Simulation summary

Compound; Symmetry; experiment; Functional; Remark; Result
Pd2SnSb; Pmma; -; r²SCAN; -; "tin electric field gradient (Vzz) 4.73 ×10²¹ V/m²; Sn quadrupolar asymmetry parameter ηQ 0.06; antimony electric field gradient (Vzz) -2.48 ×10²¹ V/m²; Sb quadrupolar asymmetry parameter ηQ 0.86; absolute value of eQV_zz/h at the antimony nucleus 32.5 MHz; highest NQR transition frequency for Sb 8.80 MHz"
Hf₄RhIr₂; R3̄m; -; r²SCAN; -; "absorption cross section per unit volume of a small sphere in water from 400 to 700 nm 16 μm²/μm³; absorption cross section per unit volume of a small sphere in water from 700 to 1350 nm 6.5 μm²/μm³"
SrMg2Au2Ga2; R-3m; -; r²SCAN; metallic, and in good metals electrons carry most of the heat; "K/μ 2.01; longitudinal wave velocity 3.78 km/s; speed of sound (transverse waves) 2.07 km/s; average acoustic velocity 2.30 km/s; θ_Debye 245 K; theoretical minimum κL 0.56 W/m-K"
K₃ScIn₂O₆; C2/m; -; r²SCAN; -; "dNN(Sc–O) 2.16 Å; dNN(In–O) 2.22 Å; dNN(K–O) 2.69 Å"
Mg2Ag9In; P4/mmm; -; r²SCAN; -; cell volume per atom 18 Å³ per atom
fcc elemental iron; Fm3̄m; Fe (fcc, Fm-3m): saturation moment per atom = 2.5 μB (film, metastable fcc, epitaxial, high-spin, lattice constant 3.65 A); r²SCAN; -; net magnetization 2.8 Bohr magnetons per atom
C₂₃H₂₂O₅; P1; -; r²SCAN+rVV10; -; "mean Bader atomic volume of carbon 9.0 Å3; mean Bader atomic volume of hydrogen 6.5 Å3; mean Bader atomic volume of oxygen 15.7 Å3"
CaZn₂BiSb; P3m1; -; r²SCAN+rVV10; -; "mean net atomic charge of Ca from Bader analysis 1.41 e; mean net atomic charge of Zn from Bader analysis 0.36 e; mean net atomic charge of Bi from Bader analysis -1.03 e; mean net atomic charge of Sb from Bader analysis -1.10 e"
AlTeS₃; P2₁/c; -; HSE; -; "computed Eg^dir 0.78 eV; computed Eg (with SOC) 0.74 eV; computed smallest direct gap including spin–orbit coupling (SOC) 0.76 eV"
C6H5AgN2S; P212121; -; r²SCAN+rVV10; -; density ρ 2.22 g/cm3
Ba₈Si₆Bi; Pbcn; -; r²SCAN; -; enthalpy of formation -0.6 eV/atom
La₂Ni₄AgGe₃; P4̄m2; -; r²SCAN; -; "absorption cross section per unit volume of a small sphere in water from 400 to 700 nm 21 μm²/μm³; absorption cross section per unit volume of a small sphere in water from 700 to 1350 nm 7.1 μm²/μm³"
rutile SnO2; P42/mnm; longitudinal speed of sound = 6.95 km/s (cassiterite), transverse speed of sound = 3.809 km/s (single crystal, Voigt-Reuss-Hill average of ultrasonic elastic constants), mean speed of sound = 4.252 km/s (single crystal, Voigt-Reuss-Hill average of ultrasonic elastic constants), Debye temperature = 570 K; r²SCAN; -; "K/μ 2.11; longitudinal wave velocity 7.00 km/s; speed of sound (transverse waves) 3.78 km/s; average acoustic velocity 4.22 km/s; θ_Debye 547 K; theoretical minimum κL 1.5 W/m-K"
CaMgCu; P-62m; -; r²SCAN; -; "occupation n_3d per Cu atom 9.9; occupied Cu 3d band center relative to the Fermi level -2.98 eV"
Ti₃AuZn₂; P4/mmm; -; r²SCAN; -; "interband imaginary permittivity ε″ at 3 eV 13; interband imaginary permittivity ε″ at 5 eV 7.1"
Cs6BrF5; C2/m; -; r²SCAN+rVV10; -; "dNN(Cs–F) 2.80 Å; dNN(Cs–Br) 3.40 Å"
C₁₂H₁₂O₃SeW; P1̄; -; r²SCAN+SOC; -; "valence-band spin splitting 0.00 meV; α (VB spin splitting) 0.00 eV Å; SOC-induced conduction-band spin splitting 0.00 meV; conduction band spin splitting parameter αc 0.00 eV Å"
ZrPtAl₂; Cmcm; -; r²SCAN; -; "absolute value of eQV_zz/h at the aluminum nucleus 4.34 MHz; highest NQR transition frequency for Al 1.30 MHz"
C5H12N2S; C2/c; -; r²SCAN+rVV10; -; "occupation n_2p per C atom 2.8; C 2p-band center vs. VBM (occupied states) -5.82 eV; occupation n_1s per H atom 0.6; H 1s-band center vs. VBM (occupied states) -5.64 eV; occupation n_2p per N atom 3.0; N 2p-band center vs. VBM (occupied states) -5.00 eV"
Mg₂RhGa₃; C2/c; -; r²SCAN; -; "dNN(Rh–Ga) 2.45 Å; dNN(Mg–Ga) 2.70 Å"
MgFe₂SbO₆; P1; -; r²SCAN+U; -; "C24 -10.2 GPa; C25 -1.4 GPa; C26 -3.8 GPa; C34 -3.5 GPa; C35 0.9 GPa; C36 -0.9 GPa"
double perovskite Ca₃ReO₆; -; -; r²SCAN; -; net magnetization 0.0 Bohr magnetons per atom
Y₂Mg₃Pd₂; C2/m; -; r²SCAN; -; N(EF) 0.51 per eV per atom
6R-calcium disilicide; -; band gap = 0 eV (6-layer polytype, metallic, no gap); r²SCAN; -; computed E_gap 0.0 eV
ScVAl; Imma; -; r²SCAN; -; "distance between nearest vanadium atoms 2.60 Å; dNN(V–Al) 2.69 Å; dNN(Sc–Al) 3.07 Å"
Ca₂SnN₂; Cmce; -; HSE; -; computed Eg (with SOC) 0.00 eV
YAgAu₄Al₂; R3̄m; -; r²SCAN; -; "real relative permittivity (n² − k²) at 633 nm -13; imaginary part of the relative permittivity at 633 nm 11"
silicon ditelluride; P2₁/c; -; r²SCAN+rVV10; -; dNN(Si–Te) 2.52 Å
Y₂MnGa₁₀; I4/mmm; -; r²SCAN; -; "magnetization 0.12 T; Fermi-level spin polarization -39 %"
SrIr₂Sb₂; P2₁/m; -; r²SCAN; -; "ħω_p 3.68 eV; √⟨v_F²⟩ 4.90 ×10⁵ m/s; resistivity–mean free path product (ρλ) 19.0 ×10⁻¹⁶ Ω m²; minimum unscreened plasma frequency 2.37 eV; largest principal value of ωp 4.62 eV; product of resistivity and electron mean free path along the most favourable axis 12.3 ×10⁻¹⁶ Ω m²"
Sc₄Au₅In; P4/mmm; -; r²SCAN; -; "mean net atomic charge of Sc from Bader analysis 1.67 e; mean net atomic charge of Au from Bader analysis -1.42 e; mean net atomic charge of In from Bader analysis 0.46 e"
Sc₃IrC₄; Immm; -; r²SCAN; -; ⟨ε2^inter⟩ (800–2500 nm) 9.2